First-principles data

Within PBE+D3(BJ), HfVS4 (space group C2/m, monoclinic) (no spin) is found to have a computed band gap of 0.00 eV. Within PBE0@PBE, ordered Sn0.25Si0.75O2 (space group P2/m, monoclinic) is found to have a computed band gap of 5.73 eV. Within HSE06, graphite (C) (space group P63/mmc, hexagonal) (+1% biaxial strain in the (0001) plane) is found to have a computed band gap of 0.00 eV. In experiments on unstrained C (graphite, P63/mmc), the band gap is 0.0 eV (0 K). Within PBEsol+D3(BJ), ordered Cd0.5Hg0.5Te (space group P4/mmm, tetragonal) is found to have a computed band gap of 0.00 eV. chalcopyrite CuGaSe2 was studied in HSE06, where its computed band gap equals 1.15 eV. Experiment gives CuGaSe2 (I-42d) a band gap of 1.68 eV (bulk). cinnabar-type HgSe (on the lattice of HgS) was studied in r²SCAN, where its computed band gap equals 0.80 eV. Experiment gives unstrained HgSe (F-43m) a band gap of 0.0 eV (zero-gap material). rhombohedral LaAlO3 (+3% biaxial strain in the (11-20) plane) was studied in GGA-PBEsol, where its computed band gap equals 3.28 eV. Measurements on unstrained LaAlO3 (R-3c) find a band gap of 5.6 eV (single crystal, optical measurement). Within PBE+D3(BJ), Ga2SiTe (space group P3m1, trigonal) (+1% biaxial strain in the (0001) plane) is found to have a computed band gap of 0.00 eV.